tetragonal Ba5Si3 in P4/ncc | DFT (PBEsol) | formation energy per atom: -0.40 eV per atom; vs measured: formation enthalpy = -339 kJ/mol, or -0.439 eV per atom (give or take 0.054, by Knudsen effusion)
hexagonal BN in P-6m2, nanosheet, 2 monolayers | DFT-LDA (remark: doubtful) | IP: 6.14 eV
monoclinic Bi8O8Te3Se in C2/m | SevenNet-l3i5 (machine-learned potential) | S-wave velocity of the polycrystalline material: 1.631 km/s | Debye temperature from elastic constants: 199.6 K
VZn3 in Pm-3m, Ga substituting for Zn, 1 in 24 | DFT-LDA | substitution energy: -0.59 eV
tetragonal KLaTi2O6 in I-42m | MACE-MPA-0+D3(BJ) (machine-learned potential) | mean atomic volume: 11.9 Å³ per atom
Cd2SnS2Se in I4mm, Al substituting for Sn, 1 in 5 | DFT (PBEsol) | substitution energy: -1.18 eV
rhombohedral ordered Ge0.1Si0.9 in R3m, Mg incorporated on the Si sublattice (site 5 of 9), 1 in every 36 substituted | DFT (PBEsol) | cell parameter a: 3.856 angstrom | cell length c: 47.79 angstrom | doped-site bond distance d_avg, averaged over the 4 nearest neighbours: 2.570 angstrom | ΔV_atom/V_atom: 1.020 %
hexagonal NbWS4 in P-6m2, neutral W vacancy, cell size N_atoms = 24 | PBE+D3(BJ) | mean outward displacement of first-shell atoms from the defect site: 0.038 angstrom | largest displacement of a host atom: 0.084 angstrom
WPCl, nanosheet | DFT (PBEsol) (remark: doubtful) | IP: 6.42 eV
Ge5Si3 in P3m1, neutral Si vacancy (site 1 of 3), 32-atom cell, Ge-rich | MACE-MPA-0 (machine-learned potential) | formation energy: 1.88 eV
orthorhombic RuC2(100) slab in Pmmn, 3.8-Å-thick slab | PET-MAD-S 1.6 (machine-learned potential) | surface energy σ: 3.24 J m-2
tetragonal ordered AlAs0.5Sb0.5 in P-4m2, Sn incorporated on the Sb sublattice, 1 in every 8 substituted | DFT (PBEsol) | substitution energy: 1.21 eV